Calculated properties

| crystal | space group | case | functional | remark | result | expt. |
|---|---|---|---|---|---|---|
| Zr2VN3 | Amm2 | on the lattice of Nb2VN3 | PBEsol | - | electron-phonon interaction constant lambda 0.522; electron mean free path (EMFP) at 300 K 4.413 nm | - |
| platinum dinitride | Pa-3 | +2.4% (001) biaxial strain | PBEsol | doubtful | ε(0) 23.4 | - |
| AlBNP | P3m1 | +0.75% biaxial strain in the (0001) plane | vdW-DF3-opt2 | - | cell volume per atom 11.7 Å^3/atom | - |
| 2H β-gallium monoselenide | - | under an applied pressure of 2 GPa | HSE06+D3(BJ) | - | calculated band-gap energy 1.71 eV | GaSe (P63/mmc) at ambient pressure: band gap 2.0 eV |